| compound | space group | case | theory | calculated band-gap energy [eV] | experiment |
|---|---|---|---|---|---|
| MnNi<sub>2</sub>Al<sub>3</sub> | No. 123 | - | DFT-LDA | 0.00 | - |
| Ba2MgF6 | I4/mmm | - | PBEsol+D3 | 6.83 | - |
| GeSbSe<sub>3</sub> | No. 148 | - | rVV10 | 0.00 | - |
| Sr<sub>4</sub>SeTe<sub>2</sub>S | No. 65 | - | HISS+SOC | 2.76 | - |
| BeNbOsGa | No. 216 | - | HSE | 0.76 | - |
| B<sub>5</sub>PAs<sub>3</sub>Sb | No. 160 | - | TASK | 0.75 | - |
| Ba<sub>2</sub>Hg | No. 139 | - | HSE | 0.00 | - |
| HfZrSn<sub>2</sub>O<sub>8</sub> | No. 5 | - | RS-DDH | 5.44 | - |
| PtTe | No. 63 | - | HSE12 | 0.00 | PtTe (R-3m): band gap = 0 eV (a metal, no gap) |
| ZnHg<sub>4</sub>Se<sub>4</sub>Te | No. 119 | - | HISS | 0.35 | - |
| Lu<sub>6</sub>In<sub>2</sub>O | No. 225 | fixed Y<sub>6</sub>In<sub>2</sub>O cell | HSE | 0.00 | - |
| Pt<sub>3</sub>TeS<sub>2</sub>Se<sub>3</sub> | No. 8 | - | vdW-DF-cx | 0.00 | - |
| MgHg<sub>6</sub>Te<sub>7</sub> | No. 160 | under uniaxial strain of -0.8% in the [0001] direction | HISS | 0.51 | - |
| rutile SnO2 | P42/mnm | - | SOGGA | 0.93 | band gap = 3.5 eV (n-type electrode) |
| In<sub>2</sub>AlN<sub>2</sub>As | No. 156 | fixed In<sub>2</sub>AlN<sub>2</sub>P cell | TASK | 0.00 | - |
| stranskiite (CuZn<sub>2</sub>As<sub>2</sub>O<sub>8</sub>) | - | - | HSE | 3.83 | - |